DFT results

| formula | symmetry | system | method | result | measured |
|---|---|---|---|---|---|
| MgSb2O6 (magnesium antimonate) | P4_2/mnm | (100) slab, 4.7 Å thick | PET-OMat-S+D3(BJ) (machine-learned potential) | surface energy 1.50 J/m2 | - |
| SrAlSnH(11-20) slab | P3m1 | 8.9 Å thick | PBEsol | surface energy 0.83 J/m2 | - |
| TaHfC2 | P-6m2 | - | optB88-vdW | density of states within about 0.4 eV of the Fermi level 0.287 states/eV per atom | - |
| C54 titanium disilicide(001) slab | Fddd | 12.7 Å thick | revPBE | density of states within about 0.2 eV of the Fermi level 0.556 states/eV per atom | - |
| matlockite-type BaFCl(100) slab | P4/nmm | 4.4 Å thick | HSE06@PBE | ionization potential 8.44 eV | - |
| Al3N2As | Cm | Ge substituting for As, 1 in 5 | r2SCAN | density of states within about 0.4 eV of the Fermi level 0.080 states/eV per atom | - |
| NaBiS2 | Fdd2 | - | HSE06@PBE | calculated smallest direct gap 1.305 eV | NaBiS2 (alloy, Fm-3m): band gap 1.4 eV (nanostructure, optical absorption) |
| Pt2Cd3InZn2 | I4mm | - | PBEsol | density 11.56 g/cm³; mean distance to the nearest neighbour 2.783 Å; lattice constant a 4.995 Å; lattice constant c 11.20 Å; mean distance from Cd to its 10 nearest neighbours 2.849 Å; mean distance from In to its 10 nearest neighbours 2.858 Å | - |
| NbReSi | P-62m | Ge at the Si position (6-fold site), x_Ge = 16.7% | r2SCAN | density of states within about 0.4 eV of the Fermi level 0.575 states/eV per atom | - |
| L11 NiCu(10-10) slab | - | 4.9 Å thick | LDA | density of states within about 0.2 eV of the Fermi level 1.292 states/eV per atom | - |
| BiGaO3(001) slab | C2/m | 13.8 Å thick | MACE-MPA-0+D3(BJ) (machine-learned potential) | surface energy 0.70 J/m2 | - |
| LaTaN2O(110) slab | Fmmm | 8.4 Å thick | WC | calculated smallest direct gap 1.087 eV | bulk LaTaN2O (alloy, Imma): band gap 2.0 eV (optical measurement) |